DFT results

Crystal, Symmetry, System, Functional, Remark, Result, lab value
TaS2H, No. 160, "I atom occupying a S lattice site (site 1 of 2), 1 out of 14", HSE06+D3(BJ), -, computed largest spacing between adjacent energy levels near the Fermi level 2.552 eV; computed HOMO-LUMO gap 0.000 eV, -
Mg2CdHgSe4, No. 156, "In atom occupying a Cd lattice site, 1 out of 4", PBEsol, -, computed largest spacing between adjacent energy levels near the Fermi level 0.324 eV; computed HOMO-LUMO gap 0.000 eV, -
Mg2CdZn2Te5, No. 119, "Sb atom occupying a Mg lattice site, 1 out of 6", BEEF-vdW, "doubtful: the cells may differ in a second way, such as a distortion that only some of them made, so their differences needn't come from the stated change", computed largest spacing between adjacent energy levels near the Fermi level 0.701 eV; computed HOMO-LUMO gap 0.201 eV, -
Na2AcSbTe4, No. 10, "Se atom occupying a Te lattice site (next to 1 Ac, 3 Na and 2 Sb), 1 out of 16", HLE16, -, computed largest spacing between adjacent energy levels near the Fermi level 1.347 eV; computed HOMO-LUMO gap 1.347 eV, -
CsRbY2Se4, No. 187, "neutral Rb-on-Cs antisite defect, periodic cell with 32 atoms", DD-PBE0, -, computed largest spacing between adjacent energy levels near the Fermi level 3.180 eV; computed HOMO-LUMO gap 3.180 eV, -
GaAlBP3, No. 156, -, HSE06, -, computed largest spacing between adjacent energy levels near the Fermi level 1.310 eV; computed HOMO-LUMO gap 1.310 eV, -
Tl2HgSiSe4, No. 121, "neutral Si-on-Hg antisite defect, periodic cell with 32 atoms", HSE06, -, computed largest spacing between adjacent energy levels near the Fermi level 0.896 eV; computed HOMO-LUMO gap 0.896 eV, -
In2Ga2SSe3, No. 156, -, PBE0@PBE, -, computed largest spacing between adjacent energy levels near the Fermi level 2.096 eV; computed HOMO-LUMO gap 2.096 eV, -
tetragonal double perovskite Cs2AgAuCl6, -, "F atom occupying a Cl lattice site (next to 1 Ag), 1 out of 24", HSE06, -, computed largest spacing between adjacent energy levels near the Fermi level 1.995 eV; computed HOMO-LUMO gap 1.448 eV, -
GaAl5P5As, No. 156, -, HSE06, -, computed largest spacing between adjacent energy levels near the Fermi level 1.985 eV; computed HOMO-LUMO gap 1.985 eV, -
Cs2In2As2O, No. 12, "Te atom occupying an As lattice site, 1 out of 8", PBEsol, -, computed largest spacing between adjacent energy levels near the Fermi level 0.769 eV; computed HOMO-LUMO gap 0.000 eV, -
SnSSe, No. 160, -, HSE06, -, computed largest spacing between adjacent energy levels near the Fermi level 1.414 eV; computed HOMO-LUMO gap 1.414 eV, "SnSSe (alloy, P-3m1): band gap = 1.59 eV (nanostructure, diffuse reflectance)"
CdI2-type NiO2, -, -, HSE06+D3(BJ), -, computed largest spacing between adjacent energy levels near the Fermi level 2.747 eV; computed HOMO-LUMO gap 2.747 eV, -
fergusonite YNbO4, -, -, DD-RSH-CAM, -, computed largest spacing between adjacent energy levels near the Fermi level 6.590 eV; computed HOMO-LUMO gap 6.590 eV, "band gap = 4.1 eV (powder, absorption edge and luminescence excitation)"
rhombohedral As2Te3, -, "Ta atom occupying an As lattice site, 1 out of 14", HSE06+D3(BJ), -, computed largest spacing between adjacent energy levels near the Fermi level 0.363 eV; computed HOMO-LUMO gap 0.000 eV; M_tot per cell 2 Bohr magnetons; largest single-site spin moment (m_max) 0.931 Bohr magnetons, "undoped As2Te3 (amorphous): optical gap = 0.83 eV (300 K, liquid quenched)"
LiCa2ReO6, C2/m, -, PBEsol, -, computed largest spacing between adjacent energy levels near the Fermi level 2.122 eV; computed HOMO-LUMO gap 2.122 eV, -
In2Ga2S3Te, No. 6, "Pb atom occupying an In lattice site (6-fold site), 1 out of 8", HSE06, doubtful, computed largest spacing between adjacent energy levels near the Fermi level 0.559 eV, -
KNaCu2Te2, P-3m1, -, PBEsol+U+D3(BJ), -, computed largest spacing between adjacent energy levels near the Fermi level 1.310 eV; computed HOMO-LUMO gap 1.310 eV, -
Li2NbO3, No. 12, "vanadium atom occupying a Nb lattice site, 1 out of 6", HSE06, -, computed largest spacing between adjacent energy levels near the Fermi level 1.935 eV; computed HOMO-LUMO gap 1.802 eV; M_tot per cell 2 Bohr magnetons, -
Rb2Mn3S4, No. 72, "neutral S vacancy, periodic cell with 36 atoms", SOGGA11, not the ground state; doubtful, computed largest spacing between adjacent energy levels near the Fermi level 0.257 eV, -
MgTiIrAl, No. 216, "Tl atom occupying an Al lattice site, 25% Tl doping", v2-sregTM, -, computed largest spacing between adjacent energy levels near the Fermi level 0.874 eV; computed HOMO-LUMO gap 0.874 eV, -
minium (Pb3O4), -, "In atom occupying a Pb lattice site (6-fold site), 1 out of 12", revTPSS, -, computed largest spacing between adjacent energy levels near the Fermi level 1.325 eV; computed HOMO-LUMO gap 0.000 eV, "undoped Pb3O4 (red lead, P42/mbc): band gap = 2.14 eV"
BaWO4, No. 15, "P atom occupying an O lattice site, 1 out of 16", r2SCAN, -, computed largest spacing between adjacent energy levels near the Fermi level 1.889 eV; computed HOMO-LUMO gap 0.783 eV, -
CuAs3O8, C2/m, -, HSE03, doubtful: it relaxed to a cell whose proportions differ from the given one's by over 8%, computed largest spacing between adjacent energy levels near the Fermi level 1.313 eV; computed HOMO-LUMO gap 1.313 eV, -
Na2MoO4, No. 70, "Cr atom occupying a Mo lattice site, 1 out of 4", DSH, -, computed largest spacing between adjacent energy levels near the Fermi level 7.208 eV; computed HOMO-LUMO gap 7.208 eV, "undoped Na2MoO4 (Fd-3m): optical gap = 4.57 eV (absorption edge from [F(R)hv]^2 plot, UV-Vis diffuse reflectance)"
BaSi4O9, P-6c2, -, HSE12s, -, computed largest spacing between adjacent energy levels near the Fermi level 6.531 eV; computed HOMO-LUMO gap 6.531 eV, -
FeSi2, No. 64, -, LDA, -, computed largest spacing between adjacent energy levels near the Fermi level 0.660 eV; computed HOMO-LUMO gap 0.660 eV, "band gap = 0.89 eV (β, direct, optical absorption)"
SrPtH4, Immm, "Ag substituting for Pt, 1 in 6", TASK, -, computed largest spacing between adjacent energy levels near the Fermi level 2.689 eV; computed HOMO-LUMO gap 0.000 eV, -
Cd2Zn3Te5, R3m, "Se substituting for Te (site 4 of 5), 1 in 20", r2SCAN, -, computed largest spacing between adjacent energy levels near the Fermi level 1.165 eV; computed HOMO-LUMO gap 1.165 eV, "Cd0.4Zn0.6Te (alloy, zincblende, F-43m): optical gap = 1.7 eV (film, direct, thermally evaporated, annealed at 400 C in Ar, UV-VIS-NIR spectroscopy)"
AgIn2Te3I, No. 8, "Cl atom occupying a Te lattice site (next to 3 In), 16.7% Cl doping", HSE06, -, computed largest spacing between adjacent energy levels near the Fermi level 0.326 eV; computed HOMO-LUMO gap 0.000 eV, -
K5AuP2, No. 194, "Cs atom occupying a K lattice site (next to 7 K and 4 P), 1 out of 30", B3LYP, -, computed largest spacing between adjacent energy levels near the Fermi level 1.541 eV; computed HOMO-LUMO gap 1.541 eV, -
Cd2SeTe, No. 8, "Al atom occupying a Cd lattice site (site 3 of 4), 1 out of 16", HSE06, -, computed largest spacing between adjacent energy levels near the Fermi level 1.111 eV; computed HOMO-LUMO gap 0.000 eV, -